DFT results

## NiAs-type CuSn (#194)
r2SCAN+D3(BJ) results
V/N: 18.3 Å^3/atom
lab value: volume 19.33 Å³/atom (diffraction)